We ran DFT (r2SCAN) on In$_{3}$PSb$_{2}$ (I$\bar{4}$m2, No. 119) and found that its V/N is 31.8 A^3/atom. We ran DFT (PBE) on hcp Rh (P63/mmc) (+0.5% uniaxial strain along [0001]) and found that its average transverse strain is -0.158 %. When AgAl$_{3}$Li$_{2}$O$_{6}$ (C2/m, No. 12) is calculated with SevenNet-l3i5 (machine-learned potential) (remark: without LO-TO splitting), the ω$_{max}$(Γ) is 679 cm-1. We ran GW (G0W0 from PBE) on WMoSeTe3 (P3m1) (at 2 GPa) (remark: doubtful) and found that its calculated band gap is 0.85 eV. We ran DFT (LDA) on GaO$_{4}$SrY (I4mm, No. 107) (at 12 GPa) (remark: doubtful: the k-points may have missed a band edge, or a crossing of bands) and found that its directionally averaged hole effective mass (harmonic mean) is 1.789 m₀. When Ir$_{2}$MgSi (Fm$\bar{3}$m, No. 225) is calculated with PET-OMat-S (machine-learned potential) (remark: without LO-TO splitting), the ω$_{max}$(Γ) is 367 cm-1. When unstrained O3SrTi (cubic perovskite, Pm-3m) is measured, the highest zone-centre phonon is 546 cm⁻¹ (earlier experimental reports). We ran PET-OMat-S (machine-learned potential) on antiferrodistortive O$_{3}$SrTi (+0.75% biaxial strain parallel to (001)) (remark: without LO-TO splitting) and found that its ω$_{max}$(Γ) is 787 cm-1. When Sn4SSe3 (Pm) is calculated with rev-vdW-DF2, the avg. NN distance at the Sn site (3 neighbors) is 2.777 Å. We ran DFT (PBEsol) on ordered Si$_{0.5}$Ge$_{0.5}$ (P3m1, No. 156) (+3.6% [11$\bar{2}$0] uniaxial strain) and found that its average transverse strain is -0.829 %. We ran SCAN on Ti3Co3GeSi2 (P-62m) and found that its N(E) within ~0.2 eV of E$_{F}$ is 0.650 states/eV per atom. We ran DFT (PBE) on InN$_{3}$ScY (P3m1, No. 156) (remark: without LO-TO splitting) and found that its ω$_{max}$(Γ) is 573 cm-1. We ran DFT (PBE) on GeO$_{6}$PbTi$_{2}$ (P4/mmm, No. 123) (in the unit cell of PbGeHf$_{2}$O$_{6}$) (remark: doubtful) and found that its conduction-band effective mass is 0.73 m₀. When Al$_{2}$LuO$_{6}$Y (R3, No. 146) is calculated with LAK, the calculated band gap is 4.99 eV. When ordered Cd$_{0.5}$Hg$_{0.5}$Te (R3m, No. 160) is calculated with hybrid DFT (HSE06), the calculated E$_{g}$ (direct) is 0.445 eV. When Al$_{3}$In$_{2}$N$_{8}$Y$_{3}$ (Cm, No. 8) is calculated with SevenNet-0 (machine-learned potential), the V/N is 12.1 A^3/atom. We ran PET-OMAD-S (machine-learned potential) on Sn3Ge3Si2 (Pmm2) and found that its Debye characteristic temperature from elastic data is 258.4 K.